First-principles data

TiPt2Al [P4mm] / PET-OMAD-S (machine-learned potential) / polycrystalline shear modulus in the Voigt-Reuss-Hill approximation: 41.91 GPa / Young's modulus E in the Hill approximation: 116.0 GPa / C11: 183.7 GPa / C12: 174.8 GPa / C13: 126.4 GPa / C33: 281.3 GPa
K2S [Fm-3m, no. 225], 6 GPa / PBEsol (remark: without LO-TO splitting) / highest-frequency Γ mode without LO–TO splitting: 238 cm⁻¹
TaRhAl2 [P4/mmm] / MACE-MPA-0 (machine-learned potential) / atomic volume: 15.2 Å³ per atom
rock-salt NaBr / PET-MAD-S 1.6 (machine-learned potential) / atomic volume: 26.3 Å³ per atom; vs experimental value: volume 26.64 Å³/atom (diffraction)
VPd2 [Immm] / PBEsol / DOS near E_F (about ±0.2 eV): 0.827 states/eV per atom / average v_F: 4.016 10⁵ m/s / polycrystalline shear modulus in the Voigt-Reuss-Hill approximation: 91.84 GPa / Young's modulus E in the Hill approximation: 242.2 GPa / polycrystalline Poisson's ratio ν (Hill average): 0.319 / longitudinal sound speed in the polycrystalline material: 5.721 km/s
delta-Al3Ni2 [P-3m1] / vdW-DF2 / atomic volume: 14.8 Å³ per atom
PtS [P42/mmc], +3% uniaxial strain along [001] / GW (G₀W₀@PBE) / calculated band gap: 0.88 eV; vs experimental value: unstrained PtS (P42/mmc): optical gap 0.8 eV (300 K, direct)
SiC [P3m1, no. 156], +0.75% biaxial strain parallel to (0001) / PBE / ΔE vs. the undeformed cell: 1.926 meV per atom / average in-plane stress (tensile positive): 3.908 GPa
B32 CdLi / PBEsol / crystal density: 5.502 g cm⁻³ / average nearest-neighbour interatomic distance: 2.860 Å / lattice constant a: 6.605 Å / mean bond length between the Cd site and its 8 nearest neighbours: 2.860 Å; vs experimental value: a = 6.7 Å (γ cF16)
fcc ScH2 / PBEsol / electron-phonon interaction constant lambda: 0.246 / electron mean free path at room temperature: 11.56 nm
Cu2BaSe2 [I4/mmm, no. 139], -1.5% biaxial (001) strain at constant perpendicular cell length / PBEsol / ΔE vs. the undeformed cell: 4.712 meV per atom / average in-plane stress (tensile positive): -2.427 GPa
AlNbWC [P-6m2, no. 187] / PBEsol / C33: 340.1 GPa / C44: 155.2 GPa / polycrystalline Poisson's ratio ν (Hill average): 0.238 / longitudinal sound speed in the polycrystalline material: 6.292 km/s / transverse sound velocity v_t of the polycrystalline aggregate: 3.688 km/s / Debye temperature (elastic): 509.2 K
CdZnSSe [R3m] / PBEsol0 / calculated direct band gap: 2.788 eV; vs experimental value: Cd0.5Zn0.5S0.5Se0.5 (wurtzite, P63mc): band gap 2.45 eV (film, 300 K, optical transmission)
δ-TiN / PBEsol / bulk modulus K: 302 GPa; vs experimental value: bulk modulus 277 GPa
half-Heusler CdLiP / PBEsol (remark: without LO-TO splitting) / highest-frequency Γ mode without LO–TO splitting: 304 cm⁻¹
Au5Li [F-43m, no. 216] / r2SCAN / DOS near E_F (about ±0.2 eV): 0.189 states/eV per atom
Mg2CaAs2 [P-3m1, no. 164], in the CaMg2Sb2 lattice / GW (G₀W₀@PBE) / calculated direct band gap: 1.284 eV
tetragonal SrC2 / PBEsol / C11: 89.55 GPa / C12: 32.53 GPa / C13: 15.19 GPa / C33: 196.3 GPa / C44: -3.80 GPa
La3YS4 [Pm-3m] / PET-OMAD-S (machine-learned potential) / atomic volume: 23.4 Å³ per atom
CuAlIrRu [P3m1, no. 156] / PBE / DOS near E_F (about ±0.2 eV): 0.650 states/eV per atom / average v_F: 3.759 10⁵ m/s
In2Ni [I4/mcm, no. 140] / PBEsol / c-axis resistivity scaling figure of merit (ρ_0λ): 12.44 10⁻¹⁶ Ω m²
Al3GaAs4 [P-4m2, no. 115] / PBEsol / directionally averaged hole effective mass (harmonic mean): 0.195 m_e / polycrystalline shear modulus in the Voigt-Reuss-Hill approximation: 40.27 GPa / Young's modulus E in the Hill approximation: 101.8 GPa / C11: 133.3 GPa / C12: 28.44 GPa
zinc-blende AlP [F-43m, no. 216] / PET-OMat-S+D3(BJ) (machine-learned potential) / mean phonon thermal conductivity κ_ph at a temperature of 300 K: 95.71 W/(m·K) / Tr(κ_L)/3 at room temperature with zero isotopic mass variance: 95.71 W/(m·K); vs experimental value: thermal conductivity 90 W/(m K) (300 K)
Fe2SeS3 [Pm] / PBE / mixing energy relative to FeS2 and FeSe2 in the Pnnm structure: 22.49 meV per atom